DFT results

We ran PBE on MgAlInO<sub>4</sub> (space group R3m) and found that its a is 3.316 Å, its c-axis lattice parameter is 25.41 Å, its ρ is 4.738 g/cm^3, its avg. NN distance r<sub>NN</sub> is 1.961 Å, its smallest first-neighbour distance of indium is 2.201 Å and its maximum first-shell bond length around indium is 2.218 Å.

When Au2LiNaTe2 (space group P-3m1, no. 164) is calculated with PBE, the a is 4.658 Å, the c-axis lattice parameter is 8.211 Å, the ρ is 7.309 g/cm^3 and the avg. NN distance r<sub>NN</sub> is 2.903 Å.

We ran PBE on Ba2ZrVS6 (space group P-3m1) (+1.5% biaxial strain in the (11-20) plane) and found that its a is 6.929 Å, its c-axis lattice parameter is 6.001 Å, its ρ is 4.102 g/cm^3, its avg. NN distance r<sub>NN</sub> is 2.613 Å, its smallest first-neighbour distance of sulfur is 2.410 Å and its maximum first-shell bond length around sulfur is 2.556 Å.

When Ni<sub>3</sub>RuSi<sub>8</sub> (space group Cmmm) is calculated with PBE, the a is 7.814 Å, the b-axis lattice constant is 10.96 Å, the c-axis lattice parameter is 3.879 Å, the ρ is 5.018 g/cm^3 and the avg. NN distance r<sub>NN</sub> is 2.367 Å.

When Ga<sub>4</sub>B<sub>3</sub>P<sub>7</sub> (space group Cm) (uniaxial strain ∥ [001]: +1.5%) is calculated with PBE, the a is 15.85 Å, the b-axis lattice constant is 3.558 Å, the c-axis lattice parameter is 8.961 Å, the ρ is 3.765 g/cm^3, the avg. NN distance r<sub>NN</sub> is 2.120 Å and the smallest first-neighbour distance of gallium is 2.290 Å.

When AlZnScC<sub>2</sub> (space group P-4m2) (pressure: 1.5 GPa) is calculated with PBEsol, the a is 3.635 Å, the c-axis lattice parameter is 4.921 Å, the ρ is 4.120 g/cm^3, the avg. NN distance r<sub>NN</sub> is 2.190 Å, the smallest first-neighbour distance of zinc is 2.187 Å and the maximum first-shell bond length around zinc is 2.571 Å.

We ran PBEsol on Sc3GaN4 (space group R-3m) (-2.4% biaxial strain in the (0001) plane) and found that its a is 3.062 Å, its c-axis lattice parameter is 30.60 Å, its ρ is 5.226 g/cm^3, its avg. NN distance r<sub>NN</sub> is 2.170 Å, its smallest first-neighbour distance of scandium is 2.187 Å and its maximum first-shell bond length around scandium is 2.203 Å.

We ran PBEsol on a sheet of GeSe and found that its a is 3.941 Å, its b-axis lattice constant is 4.054 Å, its avg. NN distance r<sub>NN</sub> is 2.506 Å and its separation of the outermost nuclei along the surface normal is 2.649 Å.

We ran r2SCAN on K2NiF4-type ZrSr<sub>2</sub>O<sub>4</sub> (+2.4% equibiaxial strain in (001)) and found that its a is 4.222 Å, its c-axis lattice parameter is 12.60 Å, its ρ is 4.887 g/cm^3, its avg. NN distance r<sub>NN</sub> is 2.178 Å, its smallest first-neighbour distance of zirconium is 2.087 Å and its maximum first-shell bond length around zirconium is 2.111 Å.

When SnMgAs<sub>2</sub> (space group R3m) is calculated with PBE, the a is 4.341 Å, the c-axis lattice parameter is 21.07 Å, the ρ is 4.242 g/cm^3, the avg. NN distance r<sub>NN</sub> is 2.615 Å, the smallest first-neighbour distance of tin is 2.573 Å and the maximum first-shell bond length around tin is 2.755 Å.

Experiment gives FeSb2 (Pnnm) a = 5.821, b = 6.51, c = 3.167 Å (marcasite, 20 K, synchrotron powder XRD, on the paper's own axes) and a density of 8.27 g/cm³ (marcasite, from X-ray cell). When FeSb<sub>2</sub> (space group Pnnm) is calculated with PBEsol, the a is 5.770 Å, the b-axis lattice constant is 6.428 Å, the c-axis lattice parameter is 3.114 Å, the ρ is 8.607 g/cm^3 and the avg. NN distance r<sub>NN</sub> is 2.524 Å.

We ran PBEsol on Ba<sub>4</sub>P<sub>2</sub>FCl (space group C2/m) (+1% equibiaxial strain in (010)) and found that its a is 14.50 Å, its b-axis lattice constant is 4.511 Å, its c-axis lattice parameter is 7.966 Å, its ρ is 4.315 g/cm^3, its avg. NN distance r<sub>NN</sub> is 3.141 Å and its smallest first-neighbour distance of barium is 3.122 Å.

We ran PBEsol on AlGaO<sub>3</sub> (space group R3c) (uniaxial strain ∥ [0001]: +2.4%) and found that its a is 4.867 Å, its c-axis lattice parameter is 13.52 Å, its ρ is 5.198 g/cm^3, its avg. NN distance r<sub>NN</sub> is 1.891 Å, its smallest first-neighbour distance of aluminum is 1.884 Å and its maximum first-shell bond length around aluminum is 1.982 Å.

When SnAl<sub>2</sub>BaO<sub>6</sub> (space group P4/mmm) (pressure: 8 GPa) is calculated with PBEsol, the a is 3.746 Å, the c-axis lattice parameter is 7.288 Å, the ρ is 6.593 g/cm^3, the avg. NN distance r<sub>NN</sub> is 1.983 Å, the smallest first-neighbour distance of tin is 2.463 Å and the maximum first-shell bond length around tin is 2.649 Å.

Experiment gives unstrained SiC (4H, P63mc) a = 3.08 Å (may contain about 1 at% Al, X-ray diffraction) and a density of 3.16 g/cm³. We ran PBEsol on 4H-SiC (+0.8% equibiaxial strain in (11-20)) and found that its a is 3.100 Å, its c-axis lattice parameter is 10.18 Å, its ρ is 3.162 g/cm^3, its avg. NN distance r<sub>NN</sub> is 1.893 Å, its smallest first-neighbour distance of silicon is 1.892 Å and its maximum first-shell bond length around silicon is 1.911 Å.

We ran PBEsol on ordered Sn<sub>0.2</sub>Si<sub>0.8</sub> (space group R3m) (-0.75% equibiaxial strain in (0001)) and found that its a is 3.963 Å, its c-axis lattice parameter is 49.34 Å, its ρ is 3.431 g/cm^3, its avg. NN distance r<sub>NN</sub> is 2.388 Å, its smallest first-neighbour distance of tin is 2.508 Å and its maximum first-shell bond length around tin is 2.589 Å.